{"formula": "CoRuSc4", "sg": "No. 123", "case": "+1.5% biaxial strain in the (001) plane", "xc": "r2SCAN", "net moment [μB per atom]": 0.17}
{"formula": "Co4V3TiGe4", "sg": "No. 6", "xc": "N12", "volume [Å³ per atom]": 12.6}
{"formula": "Al4Ni5Mo", "sg": "No. 123", "case": "+1.5% biaxial strain in the (001) plane, other dimensions held", "xc": "PET-OMat-S (machine-learned potential)", "energy relative to the unstrained cell [meV/atom]": 5.973, "mean in-plane stress, positive in tension [GPa]": 5.051}
{"formula": "Ag2LuMg", "sg": "No. 123", "xc": "PBEsol", "bulk modulus [GPa]": 75}
{"formula": "W2TiMoTe8", "sg": "Pmm2", "xc": "SevenNet-0 (machine-learned potential)", "remark": "doubtful: it includes the strain energy of another functional's geometry", "energy of formation [eV per atom]": -0.35}
{"formula": "Ba2SeH2", "sg": "I4/mmm", "case": "+1.6% uniaxial strain along [100], other dimensions held", "xc": "WC", "mean electron mass [electron masses]": 0.43}
{"formula": "KLuS2", "sg": "R-3m", "xc": "TASK", "theoretical smallest direct gap [eV]": 4.501}
{"formula": "SnPb7S6Se2", "sg": "No. 12", "case": "-1.5% biaxial strain in the (100) plane", "xc": "HSE06", "volume [Å³ per atom]": 26.6}
{"formula": "ZrS2O8", "sg": "No. 12", "case": "on the lattice of PtS2O8", "xc": "rev-vdW-DF2", "onset of strong absorption (10 per μm) [eV]": 4.264, "reflectance at 589 nm [%]": 9.427, "refractive index at 589 nm": 1.886, "extinction coefficient at 589 nm": 0.000, "refractive index at 193 nm": 1.990, "extinction coefficient at 193 nm": 0.218}
{"formula": "LiCu2Au", "sg": "No. 119", "case": "on the lattice of AuCu2Mg", "xc": "r2SCAN", "density of states within about 0.2 eV of the Fermi level [states/eV per atom]": 0.275, "mean Fermi velocity [10⁵ m/s]": 9.779}
{"formula": "C6H6N2O4S", "sg": "Cc", "xc": "rVV10", "remark": "doubtful", "hole mass (harmonic mean over directions) [m_e]": 3.087}
{"formula": "NbVO5", "sg": "P4/nmm", "case": "-1% uniaxial strain along [001]", "xc": "PBEsol", "theoretical smallest direct gap [eV]": 1.649}
{"formula": "Al3In4P6Sb", "sg": "No. 160", "case": "on the lattice of In4Ga3P6Sb", "xc": "PET-OMat-S (machine-learned potential)", "shear modulus (Hill average) [GPa]": 32.68, "Young's modulus (Hill average) [GPa]": 83.09, "elastic constant C11 [GPa]": 108.3, "elastic constant C12 [GPa]": 38.35, "elastic constant C13 [GPa]": 32.20, "elastic constant C33 [GPa]": 123.2}
{"formula": "Ni2MnCo3Fe2", "sg": "No. 65", "xc": "HISS", "remark": "not the ground state", "net moment [μB per atom]": 2.00}
{"formula": "LiNbRuSi", "sg": "F-43m", "xc": "PET-OMat-S (machine-learned potential)", "longitudinal speed of sound in a polycrystal [km/s]": 6.606, "transverse speed of sound in a polycrystal [km/s]": 3.692, "elastic Debye temperature [K]": 509.7}
{"formula": "TaMo2S3Se3", "sg": "Cm", "case": "+1.5% biaxial strain in the (001) plane", "xc": "rev-vdW-DF2", "density of states within about 0.2 eV of the Fermi level [states/eV per atom]": 0.373, "energy relative to the unstrained cell [meV/atom]": 2.935, "mean in-plane stress, positive in tension [GPa]": 1.692}
{"formula": "ZnPt2Si2", "sg": "No. 12", "xc": "HSE06", "volume [Å³ per atom]": 16.0}
{"formula": "Ni5Cu3In4", "sg": "P3m1", "xc": "PET-OMat-S (machine-learned potential)", "remark": "without LO-TO splitting", "top optical phonon [cm⁻¹]": 208}
{"formula": "PtRh3Y4", "sg": "No. 123", "xc": "PBEsol", "lattice constant a [Å]": 4.796, "lattice constant c [Å]": 6.827, "density [g/cm³]": 9.087, "mean distance to the nearest neighbour [Å]": 2.940}
{"formula": "PtU", "sg": "No. 63", "case": "+1.2% biaxial strain in the (001) plane", "xc": "PBEsol+SOC", "remark": "doubtful", "theoretical band gap [eV]": 0.00, "measured": "unstrained PtU (phase not stated): band gap 0 eV (a metal, no gap)"}
{"formula": "CdO", "sg": "No. 225", "case": "+0.75% uniaxial strain along [001]", "xc": "LDA", "remark": "without LO-TO splitting", "top optical phonon [cm⁻¹]": 276, "measured": "unstrained CdO (rocksalt, Fm-3m): highest zone-centre phonon 262 cm⁻¹ (infrared measurements)"}
{"formula": "LiCaAs", "sg": "No. 187", "xc": "PET-OMAD-S (machine-learned potential)", "lowest optical phonon at the zone centre (negative if imaginary) [cm⁻¹]": 104.9}
{"formula": "CuPt12Ti3", "sg": "No. 123", "case": "on the lattice of Mn3Pt12Cu", "xc": "PBEsol", "density of states within about 0.4 eV of the Fermi level [states/eV per atom]": 0.567, "shear modulus (Hill average) [GPa]": 118.2, "Young's modulus (Hill average) [GPa]": 311.3, "elastic constant C11 [GPa]": 403.1, "elastic constant C12 [GPa]": 227.5, "elastic constant C13 [GPa]": 224.4}
{"formula": "Hf2MgN", "sg": "No. 166", "case": "started as R-3m", "xc": "r2SCAN", "volume [Å³ per atom]": 17.0}
{"formula": "NiIr5", "sg": "No. 38", "case": "at 4 GPa", "xc": "r2SCAN", "lattice constant a [Å]": 4.351, "lattice constant b [Å]": 2.709, "lattice constant c [Å]": 13.90, "density [g/cm³]": 20.66, "mean distance to the nearest neighbour [Å]": 2.638, "shortest distance from Ir to its first shell of neighbours [Å]": 2.617}
{"formula": "NiAs-type TiSe", "sg": "P63/mmc", "case": "at 3 GPa", "xc": "LDA", "density of states within about 0.2 eV of the Fermi level [states/eV per atom]": 0.521, "mean Fermi velocity [10⁵ m/s]": 2.550}
{"formula": "PdZr", "sg": "No. 129", "xc": "r2SCAN", "density [g/cm³]": 8.775, "mean distance to the nearest neighbour [Å]": 2.773, "lattice constant a [Å]": 3.445, "lattice constant c [Å]": 6.305, "mean distance from the Zr site to its 14 nearest neighbours [Å]": 3.133}
{"formula": "Hf3TiTa4Si4", "sg": "Amm2", "case": "-1% uniaxial strain along [010]", "xc": "r2SCAN", "lattice constant a [Å]": 5.385, "lattice constant b [Å]": 5.330, "lattice constant c [Å]": 14.48, "density [g/cm³]": 11.34, "mean distance to the nearest neighbour [Å]": 2.692, "shortest distance from Hf to its first shell of neighbours [Å]": 2.698}
{"formula": "NiGeO3", "sg": "No. 63", "xc": "CHGNet 0.3.0 (machine-learned potential)", "volume [Å³ per atom]": 9.6}
{"formula": "Al10Cu2MoW3", "sg": "No. 123", "case": "+1% biaxial strain in the (001) plane, other dimensions held", "xc": "PET-OMat-S (machine-learned potential)", "energy relative to the unstrained cell [meV/atom]": 3.552, "mean in-plane stress, positive in tension [GPa]": 3.750}
{"formula": "PbGe4O9", "sg": "C2", "case": "+2.4% uniaxial strain along [100]", "xc": "LAK", "remark": "doubtful", "mean electron mass [electron masses]": 1.90}
{"formula": "In2AlN3", "sg": "P-3m1", "xc": "PBEsol", "volume [Å³ per atom]": 11.1}